Simulation summary

GGA-PBEsol predicts that RuRh4 in I4/m has a formation energy of 0.01 eV per atom.
rVV10 predicts that orthorhombic NbGeTe$_4$ in Cmc2$_1$ has a formation energy of -0.19 eV per atom.
r²SCAN gives SnTiS2Te2 in Imm2 a formation energy of -0.69 eV per atom.
GGA-PBEsol predicts that Mg2Zn4GeO8 in I4/mmm has a formation energy of -1.88 eV per atom.
SevenNet-0 (machine-learned potential) gives rhombohedral SnAg$_5$ in R32 a formation energy of -0.02 eV per atom.
PET-OMat-S (machine-learned potential) predicts that KLiS in P63/mmc has a formation energy of -1.19 eV per atom.
DFT-LDA predicts that orthorhombic La$_2$OSe$_2$ in Cmc2$_1$ (remark: doubtful: it includes the strain energy of another functional's geometry) has a formation energy of -2.58 eV per atom.
DFT-LDA predicts that tetragonal TlCs$_4$Cl$_5$ in I4 (remark: doubtful: it includes the strain energy of another functional's geometry) has a formation energy of -1.88 eV per atom.
r2SCAN+D3(BJ) gives SrAl2O4 in Ama2 (remark: doubtful: it includes the strain energy of another functional's geometry) a formation energy of -3.34 eV per atom. In the lab, SrAl2O4 (SOL-A) shows a formation enthalpy of -559.4 kcal/mol (298 K).
HSE gives tetragonal Zr$_6$HfN$_7$ in I4/mmm a formation energy of -1.84 eV per atom.
GGA-PBEsol predicts that TlSe-type InKS$_2$ has a formation energy of -0.95 eV per atom.
DFT-LDA predicts that Ga3NPSb in Imm2 has a formation energy of -0.13 eV per atom.
r²SCAN predicts that triclinic Al$_8$Ga$_2$V in P$\bar{1}$ (remark: doubtful: it includes the strain energy of another functional's geometry) has a formation energy of -0.05 eV per atom.
HSE gives CoAg in P-3m1 (remark: doubtful: it includes the strain energy of another functional's geometry) a formation energy of 0.10 eV per atom.
PET-OMat-S (machine-learned potential) predicts that Ga4PBi3 in P-43m has a formation energy of -0.01 eV per atom.
vdW-DF3-opt1 predicts that orthorhombic CuPdSr$_2$As$_4$ in Amm2 (remark: doubtful: it includes the strain energy of another functional's geometry) has a formation energy of -0.73 eV per atom.
HSE predicts that a sheet of CuB2C8N8 has a formation energy of 0.33 eV per atom.
PET-OMat-S+D3(BJ) (machine-learned potential) predicts that trigonal CrLiRb$_2$Br$_6$ in P$\bar{3}$m1 has a formation energy of -1.63 eV per atom.
r2SCAN+rVV10 gives rhombohedral Ni$_2$ZrCaSb$_2$ in R3m (remark: doubtful: it includes the strain energy of another functional's geometry) a formation energy of -0.81 eV per atom.
AM05 predicts that orthorhombic PdBaS$_2$ in Cmcm has a formation energy of -1.20 eV per atom.
GGA-PBEsol gives trigonal CdKSbCl$_6$ in P312 a formation energy of -1.25 eV per atom.
HSE gives monoclinic ZrCaAsPO$_8$ in Cm a formation energy of -2.64 eV per atom.
OFR2 predicts that YIrGe in Pnma (remark: doubtful: it includes the strain energy of another functional's geometry) has a formation energy of -0.99 eV per atom.
r2SCAN+rVV10 gives tetragonal Bi$_3$Sr$_4$Li$_4$Sb in I4mm (remark: doubtful: it includes the strain energy of another functional's geometry) a formation energy of -1.02 eV per atom.
BLYP gives trigonal RuBa$_3$Sb$_2$O$_6$ in P$\bar{3}$m1 (remark: doubtful: it includes the strain energy of another functional's geometry) a formation energy of -1.69 eV per atom.
vdW-DF3-opt1 predicts that monoclinic ordered Sn$_{0.8}$Ge$_{0.2}$SSe in Cm (remark: doubtful: it includes the strain energy of another functional's geometry) has a formation energy of -0.36 eV per atom.
HSE gives tetragonal ZnAgY$_4$ in P4/mmm (remark: doubtful: it includes the strain energy of another functional's geometry) a formation energy of -0.23 eV per atom.
r2SCAN+rVV10 predicts that monoclinic Zr$_4$C$_2$O in C2/m has a formation energy of -1.49 eV per atom.
rVV10 gives a two-dimensional (2D) nanosheet of monoclinic ordered In$_{0.75}$Ga$_{0.25}$Te$_{0.125}$Se$_{0.875}$ in Cm (layer count 1) a formation energy of -0.39 eV per atom.
r²SCAN gives CrB-type NiB a formation energy of -0.25 eV per atom. As measured, NiB (Cmcm) has a formation enthalpy of -46 kJ/mol (quoted from thermochemical reference data).
SG4 predicts that monoclinic Tl$_3$Cs$_2$Cl$_5$ in C2/m (remark: doubtful: it includes the strain energy of another functional's geometry) has a formation energy of -1.28 eV per atom.
WC gives monoclinic Zn$_2$Ag$_3$F$_8$ in C2/m (remark: doubtful: it includes the strain energy of another functional's geometry) a formation energy of -1.56 eV per atom.